{"compound": "α-Zn3V2O8", "method": "PBE", "average volume per atom [Å³/atom]": 12}
{"compound": "CrCl3", "system": "sheet", "method": "PBEsol", "highest spin moment of any atom [μB]": 2.631}
{"compound": "VReS4", "system": "sheet, +4.5% uniaxial strain along a shortest lattice vector, other dimensions held", "method": "HSE06", "calculated energy band gap [eV]": 1.2}
{"compound": "ordered In0.5Ga0.5Se0.5Te0.5", "system": "2D form", "method": "HSE06", "remark": "doubtful", "electron affinity [eV]": 4.3}
{"compound": "In2AlAs3", "space_group": "P3m1", "system": "on the lattice of In2AlSb3", "method": "PBEsol", "compression modulus [GPa]": 18}
{"compound": "SnReS4", "space_group": "Imma", "method": "MACE-MPA-0 (machine-learned potential)", "compression modulus [GPa]": 35}
{"compound": "CoPtCu", "space_group": "P3m1", "system": "+4.5% biaxial strain in the (0001) plane", "method": "EAM (force field)", "strain-induced change in total energy [meV atom⁻¹]": 42.98, "mean in-plane normal stress in the tension-positive convention [GPa]": 11.53}
{"compound": "Mg3Cu3As4", "space_group": "P-43m", "method": "revTPSS", "remark": "doubtful: it includes the strain energy of another functional's geometry", "ΔEf [eV atom⁻¹]": -0.1}
{"compound": "NbP", "space_group": "I4_1md", "system": "at 4 GPa", "method": "PBEsol", "calculated energy band gap [eV]": 0.0, "experiment": "NbP (non-centrosymmetric tetragonal, I41md) at ambient pressure: band gap = 0 eV (metallic, no gap)"}
{"compound": "beta-Ga2O3", "space_group": "C2/m", "system": "-2% biaxial strain in the (100) plane", "method": "PBEsol", "longest Ga–X distance (X = first-shell neighbor) [angstrom]": 2.048, "strain perpendicular to the (100) plane [%]": 2.533}
{"compound": "GaAlSe3", "space_group": "Cm", "method": "PBE+D3(BJ)", "calculated energy band gap [eV]": 0.7}
{"compound": "Sr2ZrNbO6", "space_group": "P4/mmm", "method": "LDA", "density of states at the Fermi level [states/eV per atom]": 0.204}
{"compound": "Pb3ZrSn2O9", "space_group": "P-3m1", "method": "r2SCAN+rVV10", "me* [m0]": 0.31}
{"compound": "Ga4Al3As7", "space_group": "R3m", "system": "R3m order with 29% unlike pairs", "method": "PBEsol", "calculated density [g/cm3]": 4.601, "average nearest-neighbor distance [angstrom]": 2.454, "a [angstrom]": 4.011, "unit-cell parameter c [angstrom]": 68.72}
{"compound": "ordered ZnS0.75Se0.25", "space_group": "Pm", "method": "PBEsol", "a [angstrom]": 6.292, "cell parameter along the b axis [angstrom]": 3.832, "unit-cell parameter c [angstrom]": 6.639, "calculated density [g/cm3]": 4.530, "average nearest-neighbor distance [angstrom]": 2.332, "lattice angle β of the conventional cell [degrees]": 90.02}
{"compound": "Al", "space_group": "Fm-3m", "system": "at 8 GPa", "method": "revTPSS", "DOS near EF (about ±0.2 eV) [states/eV per atom]": 0.363, "mean carrier speed at the Fermi energy [10⁵ m/s]": 14.61}
{"compound": "ZrSe2", "system": "2D form, on the lattice of VSe2", "method": "HSEsol", "remark": "doubtful: this k-mesh is coarse for a metal", "workfunction [eV]": 5.3}
{"compound": "Ti5NbN6", "space_group": "P-3m1", "method": "MACE-MPA-0 (machine-learned potential)", "frequency of the lowest Γ-point optical mode (negative values denote imaginary frequencies) [cm⁻¹]": 103.6}
{"compound": "ordered In0.5Ga0.5P0.5As0.5", "space_group": "R3m", "system": "-1.5% uniaxial strain along [11-20]", "method": "PBE", "strain-induced change in total energy [meV atom⁻¹]": 1.690, "uniaxial stress (+ tensile, − compressive) [GPa]": -1.414}
{"compound": "HgCd3S2Se2", "space_group": "P3m1", "system": "-1% biaxial strain in the (0001) plane", "method": "PBEsol", "average volume per atom [Å³/atom]": 26}
{"compound": "ilmenite MgSnO3", "method": "MACE-MPA-0 (machine-learned potential)", "Voigt–Reuss–Hill shear modulus [GPa]": 74.69, "aggregate Young's modulus Y (VRH) [GPa]": 191.7, "c11 [GPa]": 279.4, "c12 [GPa]": 116.5, "c13 [GPa]": 83.01, "c33 [GPa]": 219.7}
{"compound": "EuAgAs", "space_group": "P6_3/mmc", "method": "PBE", "highest spin moment of any atom [μB]": 6.763}
{"compound": "Co2ZnO3", "space_group": "C2/m", "system": "spins ferromagnetic", "method": "vdW-DF-cx", "net spin moment [μ_B/atom]": 1.0}
{"compound": "CoZr3Ni2Si3", "space_group": "P3m1", "system": "-3% biaxial strain in the (0001) plane, other dimensions held", "method": "PET-MAD-S 1.6 (machine-learned potential)", "strain-induced change in total energy [meV atom⁻¹]": 30.74, "mean in-plane normal stress in the tension-positive convention [GPa]": -10.47}